Compound & Symmetry & Case & Method & Remark & Result & expt. \\
\hline
Lu3ScV4O16 & C222 & - & PBE+U & - & maximum spin magnetic moment on a single atom 0.000 μ_B & - \\
Li2PbIn & Cmcm & - & DFT-PBE & - & volume 21.4 Å³ per atom & - \\
Ga & R-3m & - & DFT (r2SCAN) & - & density 5.344 g cm⁻³; average distance from each atom to its closest neighbor 2.517 Å; a-axis lattice constant 6.981 Å; lattice parameter c 18.48 Å; first-shell ⟨d⟩ at the Ga site 2.630 Å & Ga (orthorhombic, A11, Cmce): density = 5.907 g/cm³ \\
ordered Ga2P0.5Sb0.5Bi & I-42m & - & PET-OMAD-S (machine-learned potential) & - & volume 27.5 Å³ per atom & - \\
MgCd2Zn3O6 & Cm & at 5 gigapascals & DFT-PBEsol & - & volume 12.7 Å³ per atom & - \\
double perovskite Ba2ScNbO6 & - & - & hybrid DFT (HSE06) & - & computed Eg 4.23 eV & - \\
BiTaSe4 & C2/c & - & PET-MAD-S 1.6 (machine-learned potential) & doubtful: it relaxed to a cell whose proportions differ from the given one's by over 8% & formation enthalpy -0.57 eV/atom & - \\
MgZn2O3 & Cm & +2% (001) biaxial strain, out-of-plane dimension fixed & DFT-PBE & - & orientationally averaged effective hole mass (harmonic average) 0.664 m_0; E_strain 8.239 meV/atom; half-trace of the in-plane stress tensor (compression negative) 5.368 GPa & - \\
SbCoS3 & P4mm & at 5 gigapascals & PET-MAD-S 1.6 (machine-learned potential) & - & volume 18.1 Å³ per atom & - \\
InBAs2 & R3m & - & DFT (r2SCAN) & - & electronic DOS in a window of about ±0.2 eV centered on the Fermi energy 0.050 states/eV per atom & - \\
ordered TlCl0.5I0.5 & Amm2 & - & WC & - & computed Eg 1.48 eV & - \\
CsLiS & P63/mmc & - & DFT-PBEsol & - & static dielectric constant ε0 9.8 & - \\
NbWTe4 & P-6m2 & -1% [1-100] uniaxial strain & rev-vdW-DF2 & - & computed Eg 0.00 eV & - \\
rocksalt PbSe & - & (001) biaxial strain, ε = -0.8% & PET-OMat-S (machine-learned potential) & without LO-TO splitting & highest optical phonon frequency at Γ 41 1/cm & unstrained PbSe (Fm-3m): zone-centre TO phonon = 5.4 meV (far-infrared reflection) \\
Mg4S3Te & Pm & +1.5% uniaxial strain along [010] & DFT (r2SCAN) & - & orientationally averaged effective hole mass (harmonic average) 0.727 m_0; E_strain 0.916 meV/atom; uniaxial stress σ (positive in tension) 0.765 GPa & - \\
SrTiO3 & Imma & (001) biaxial strain, ε = -1.6% & DFT-PBE & - & volume 12.0 Å³ per atom & unstrained SrTiO3 (Pm-3m): volume = 11.85 Å³/atom (diffraction) \\
parascandolaite (KMgF3) & - & - & DFT (r2SCAN) & - & electron effective mass m* 0.52 m_0 & - \\
VTaSi4 & C2/m & - & DFT (r2SCAN) & doubtful: the average over energy may be far from the value at the Fermi level itself, and can even change the other way & electronic DOS in a window of about ±0.2 eV centered on the Fermi energy 0.315 states/eV per atom & - \\
MgZn2S2Se & P3m1 & - & DFT-PBE & without LO-TO splitting & highest optical phonon frequency at Γ 344 1/cm & - \\
LiVF6 & P21/c & - & PBE+U & - & volume 13.8 Å³ per atom & - \\
TiS2 & - & freestanding sheet & DFT (r2SCAN) & - & average distance from each atom to its closest neighbor 2.424 Å; vertical height h between the lowest and highest atoms 2.803 Å; a-axis lattice constant 3.425 Å; mean distance between the sulfur site and the 3 closest atoms 2.424 Å & - \\
TiW2AlCo8 & P3m1 & - & SevenNet-l3i5 (machine-learned potential) & - & formation enthalpy -0.20 eV/atom & - \\
NaCrS2 & R-3m & at the lattice parameters of NaCrSe2 & DFT-PBE & - & maximum spin magnetic moment on a single atom 3.027 μ_B & unstrained NaCrS2 (O3-type layered, rhombohedral, R-3m): ordered moment = 3 μB (for Cr, quoted experimental value) \\
La2CoAlO6 & P4/mmm & - & DFT-PBEsol & doubtful & maximum spin magnetic moment on a single atom 1.073 μ_B & - \\